DFT results

We ran r2SCAN meta-GGA on Cu₃WTi₄ (space group #123) and found that its transverse sound velocity v_t of the polycrystalline aggregate is 2.621 km s⁻¹ and its Debye temperature from elastic constants is 356.5 K. We ran DFT (PBEsol) on TiZrGe₂Sb₂ (space group #99) and found that its bulk modulus K is 110 GPa. When RuSrTeO₆ (space group #149) (P = 10 GPa) is calculated with r2SCAN meta-GGA (remark: without LO-TO splitting), the highest-frequency Γ mode without LO–TO splitting is 717 cm⁻¹. When Hf₂Y₂GeSi (space group #99) (in the unit cell of Y₂Ti₂GeSi) is calculated with HSE06 hybrid DFT, the theoretical bandgap energy is 0.00 eV. We ran HSE06 hybrid DFT on PbCd₃Se₄ (space group #47) and found that its ΔH_f is -0.59 eV/atom. When ZnCd₂Te₃ (space group #156) is calculated with CHGNet 0.3.0 (machine-learned potential) (remark: without LO-TO splitting), the highest-frequency Γ mode without LO–TO splitting is 133 cm⁻¹. We ran PET-OMat-S (machine-learned potential) on TiHf₃C₄ (space group #139) and found that its Voigt–Reuss–Hill shear modulus is 161.9 GPa, its Hill-averaged Young's modulus is 394.2 GPa, its C11 is 477.1 GPa, its C12 is 106.7 GPa, its C13 is 110.8 GPa and its C33 is 479.9 GPa. We ran r2SCAN+rVV10 on Sr2PbS4 (space group P21/m) and found that its ΔH_f is -1.47 eV/atom. When Ga₂In₃P₄Sb (space group #8) (+1.5% shear, axes [100] and [010]) is calculated with MACE-MPA-0 (machine-learned potential) (remark: without LO-TO splitting), the highest-frequency Γ mode without LO–TO splitting is 335 cm⁻¹. When PtCu₃Mo₄ (space group #42) (in the unit cell of Mo₄Ir₃Pt) is calculated with DFT-LDA, the theoretical bandgap energy is 0.00 eV. When RuMoTaHf (space group #99) is calculated with DFT (PBEsol), the direction-averaged ρλ is 8.493 10⁻¹⁶ Ω m², the bulk resistivity × MFP, basal plane is 7.590 10⁻¹⁶ Ω m², the ρ_0 × λ (∥ c) is 11.15 10⁻¹⁶ Ω m², the Poisson's ratio (Hill) is 0.325, the polycrystalline longitudinal sound velocity is 4.932 km s⁻¹ and the transverse sound velocity v_t of the polycrystalline aggregate is 2.510 km s⁻¹. We ran r2SCAN+rVV10 on SnNi₃N (space group #221) and found that its average volume per atom is 11.4 Å³/atom. When Cs₆OS₂ (space group #164) is calculated with DFT (PBEsol) (remark: doubtful), the hole effective mass (harmonic mean over directions) is 1.639 m0. We ran r2SCAN meta-GGA on Zr₂Se (space group #194) (remark: doubtful) and found that its phonon-limited basal-plane resistivity at 300 K is 92.68 micro-ohm cm, its ρ_ph(300 K) along c is 180.3 micro-ohm cm, its electron-phonon coupling strength λ is 0.308 and its electron mean free path at 300 K is 3.686 nm. When Nb₅TaS₆ (space group #162) (biaxially strained by +3% in the (0001) plane) is calculated with DFT (PBEsol), the near-Fermi-level density of states (DOS, window half-width ≈ 0.4 eV) is 0.620 states/eV per atom and the mean in-plane stress (negative in compression) is 8.509 GPa. When NbAlBa₂O₆ (space group #225) (+1.2% axial strain in the [111] direction) is calculated with DFT (PBEsol), the lowest optical phonon frequency at Γ (imaginary shown as negative) is 128.6 cm⁻¹, the mean electronic dielectric constant ε_∞ is 4.945, the polarization-averaged long-wavelength refractive index is 2.224 and the refractive index difference n_e − n_o is 0.005. As measured, SrCO3 (Pnma) has a longitudinal speed of sound of 5.3 km/s (isotropic average from Brillouin elastic constants) and a transverse speed of sound of 2.8 km/s (isotropic average from Brillouin elastic constants). As measured, SrCO3 (strontianite (aragonite type), Pnma) has a shear modulus of 32 GPa (single crystal, 298 K, from single-crystal stiffnesses, Brillouin spectroscopy). We ran SevenNet-l3i5 (machine-learned potential) on SrCO₃ (space group #40) and found that its Voigt–Reuss–Hill shear modulus is 17.17 GPa, its Hill-averaged Young's modulus is 45.72 GPa, its Poisson's ratio (Hill) is 0.332, its polycrystalline longitudinal sound velocity is 4.551 km s⁻¹, its transverse sound velocity v_t of the polycrystalline aggregate is 2.284 km s⁻¹ and its Debye temperature from elastic constants is 309.9 K. When GaAl₃Cu₄Ge₄ (space group #107) is calculated with AM05, the near-Fermi-level density of states (DOS, window half-width ≈ 0.4 eV) is 0.310 states/eV per atom. We ran mBJ on SnSi₂Ge₃ (space group #119) and found that its CBM effective mass is 0.25 m0. We ran PET-MAD-S 1.6 (machine-learned potential) on AgAuCuSbTe4 (space group P222) (on the lattice of AgAuCuVTe4) (remark: without LO-TO splitting) and found that its highest-frequency Γ mode without LO–TO splitting is 154 cm⁻¹. We ran r2SCAN+rVV10 on Ag2GeTe3 (space group Cm) and found that its near-Fermi-level density of states (DOS, window half-width ≈ 0.4 eV) is 0.246 states/eV per atom. We ran r2SCAN meta-GGA on InNaBa₂ (space group #225) and found that its calculated density is 4.082 g/cc, its nearest-neighbor distance averaged over all atoms is 3.791 Å, its unit-cell parameter a is 8.755 Å and its mean bond length between the Na site and its 8 nearest neighbours is 3.791 Å. We ran r2SCAN50 on YScSe₃ (space group #11) (in the unit cell of ScBiSe₃) and found that its theoretical bandgap energy is 4.50 eV. We ran vdW-DF-cx on NiCrBaAs₂ (space group #119) (P = 12 GPa) and found that its theoretical bandgap energy is 0.00 eV. When CdSn2As2 (space group R-3m) is calculated with r2SCAN+rVV10+SOC, the ΔH_f is -0.10 eV/atom. We ran r2SCAN meta-GGA on Zn3S2Te (space group P3m1) (-1.5% biaxial strain in the (0001) plane) and found that its strain energy E_s is 4.603 meV/atom and its mean in-plane stress (negative in compression) is -2.191 GPa. We ran DFT (PBEsol) on Sc₄Pb₃O₉ (space group #148) and found that its Debye temperature from elastic constants is 387.4 K. We ran HSE12s on CaBa₂Sb₂ (space group #164) (in the unit cell of Ba₂SrSb₂) and found that its theoretical lowest direct bandgap is 0.810 eV. When Na₂LiBN₂ (space group #139) is calculated with DFT-LDA, the lowest optical phonon frequency at Γ (imaginary shown as negative) is -173.4 cm⁻¹. We ran DD-r2SCANH on Cs5AuO2Se (space group P4/mmm) (on the lattice of Cs5AuO2Te) and found that its theoretical lowest direct bandgap is 3.531 eV. When Mg2Co3In (space group Cmmm) is calculated with PET-OMat-S (machine-learned potential) (remark: without LO-TO splitting), the highest-frequency Γ mode without LO–TO splitting is 313 cm⁻¹. When CoRuY₄ (space group #97) is calculated with DFT (PBEsol), the C33 is 117.8 GPa, the C44 is 2.53 GPa and the Poisson's ratio (Hill) is 0.418.